Computed values

At the r2SCAN level, HfFe5 in P63mc shows a magnetization M of 1.99 μB/atom. According to r2SCAN, tetragonal Ga5Mn2 in P4/mbm, #127 (remark: the magnetic order is undecided) has a magnetization M of 0.73 μB/atom. Experiment gives it a saturation moment per atom of 0.3871 μB (magnetisation measurement). At the r2SCAN+U level, 9R-NiCsF3 shows a magnetization M of 0.00 μB/atom. Experimentally, NiCsF3 (phase not stated) has a saturation moment per atom of 0.12 μB (4.2 K, not the form ordering near 2.7 K). According to r2SCAN+D4, HSCl in P-4 has a magnetization M of 0.00 μB/atom.